Benchmark for NaAgC5O5·2H2O (Pbcm)

### Volume
| source | value | notes |
|---|---|---|
| r2SCAN+rVV10 | 10.42 Å³/atom | calculated |
| experiment | 11.14 Å³/atom | 293 K, diffraction |